## RuPt₅GeSi₅ (space group Pm)
PET-OMat-S (machine-learned potential) results
remark: without LO-TO splitting
highest-frequency Γ mode without LO–TO splitting: 394 cm⁻¹

## Al₅PAs₃Sb (space group R3m)
r2SCAN results
remark: without LO-TO splitting
highest-frequency Γ mode without LO–TO splitting: 436 cm⁻¹

## HfTiNb₂N₄ (space group P2/m)
PET-OMat-S (machine-learned potential) results
remark: without LO-TO splitting
highest-frequency Γ mode without LO–TO splitting: 562 cm⁻¹

## OsRuAs₄ (space group P2/m), uniaxial strain ε = -0.75% along [001]
PET-MAD-S 1.6 (machine-learned potential) results
remark: without LO-TO splitting
highest-frequency Γ mode without LO–TO splitting: 315 cm⁻¹

## sphalerite zinc selenide
PBEsol results
remark: without LO-TO splitting
highest-frequency Γ mode without LO–TO splitting: 212 cm⁻¹
measured: highest zone-centre phonon = 205 cm⁻¹ (zinc blende, powder, 300 K, Raman scattering)

## Ga₂SiTe (space group P3m1), biaxial ε_∥ = +2%, (0001) plane
PBE+D3(BJ) results
remark: without LO-TO splitting
highest-frequency Γ mode without LO–TO splitting: 355 cm⁻¹

## Hf₃Ge₃N₈ (space group Imm2)
PBEsol results
remark: without LO-TO splitting
highest-frequency Γ mode without LO–TO splitting: 860 cm⁻¹

## TaNbN2 (space group P3m1)
SevenNet-0 (machine-learned potential) results
remark: without LO-TO splitting
highest-frequency Γ mode without LO–TO splitting: 641 cm⁻¹

## NbAlN₂ (space group P3̄m1), biaxial ε_∥ = -2.4%, (0001) plane
MACE-MPA-0 (machine-learned potential) results
remark: without LO-TO splitting
highest-frequency Γ mode without LO–TO splitting: 694 cm⁻¹

## TiV4Mo (space group F-43m)
PET-OMAD-S (machine-learned potential) results
remark: without LO-TO splitting
highest-frequency Γ mode without LO–TO splitting: 402 cm⁻¹

## FeCoNi (space group Amm2)
MACE-MPA-0 (machine-learned potential) results
remark: without LO-TO splitting
highest-frequency Γ mode without LO–TO splitting: 245 cm⁻¹

## Sc₃AlN₄ (space group C2/m)
r2SCAN results
remark: without LO-TO splitting
highest-frequency Γ mode without LO–TO splitting: 683 cm⁻¹

## Ag₃Au (space group Pm3̄m), lattice fixed to that of Ag₃In
PET-OMAD-S (machine-learned potential) results
remark: without LO-TO splitting
highest-frequency Γ mode without LO–TO splitting: 142 cm⁻¹

## MgZnTe2 (space group P3m1)
PET-OMat-S+D3(BJ) (machine-learned potential) results
remark: without LO-TO splitting
highest-frequency Γ mode without LO–TO splitting: 270 cm⁻¹

## KOs₂S₆ (space group Fd3̄m)
PET-OMat-S (machine-learned potential) results
remark: without LO-TO splitting
highest-frequency Γ mode without LO–TO splitting: 439 cm⁻¹

## MoSSe (space group P6₃mc), uniaxial strain ε = -0.8% along [11̄00]
PET-OMat-S+D3(BJ) (machine-learned potential) results
remark: without LO-TO splitting
highest-frequency Γ mode without LO–TO splitting: 439 cm⁻¹
measured: MoSSe (P3m1): highest zone-centre phonon = 442 cm⁻¹ (film, 1 layer, 10 K, Raman)

## GaAlPSb (space group Cm)
PET-MAD-S 1.6 (machine-learned potential) results
remark: without LO-TO splitting
highest-frequency Γ mode without LO–TO splitting: 388 cm⁻¹

## B1 magnesium selenide, uniaxial strain ε = +1.5% along [110]
PBE results
remark: without LO-TO splitting
highest-frequency Γ mode without LO–TO splitting: 181 cm⁻¹

## Ta₃W₃C₂N (space group P3)
SevenNet-l3i5 (machine-learned potential) results
remark: without LO-TO splitting
highest-frequency Γ mode without LO–TO splitting: 557 cm⁻¹

## Ruddlesden-Popper barium orthostannate, biaxial ε_∥ = -1.5%, (001) plane
PBEsol results
remark: without LO-TO splitting
highest-frequency Γ mode without LO–TO splitting: 652 cm⁻¹

## In4Se3S (space group Pm-3m), +3% uniaxial strain along [111], other dimensions held
r2SCAN results
remark: without LO-TO splitting
highest-frequency Γ mode without LO–TO splitting: 142 cm⁻¹

## Li2O (space group Pn-3m)
PBEsol results
remark: doubtful; without LO-TO splitting
highest-frequency Γ mode without LO–TO splitting: 746 cm⁻¹
measured: Li2O (antifluorite, Fm-3m): highest zone-centre phonon = 520 cm⁻¹ (powder, Raman spectroscopy)

## bismuth oxyselenide (Bi₂O₂Se) (space group I4/mmm), uniaxial strain ε = +3% along [001]
PBEsol results
remark: without LO-TO splitting
highest-frequency Γ mode without LO–TO splitting: 434 cm⁻¹

## Ga₄TeSeS₂ (space group P3m1)
PET-OMat-S+D3(BJ) (machine-learned potential) results
remark: without LO-TO splitting
highest-frequency Γ mode without LO–TO splitting: 322 cm⁻¹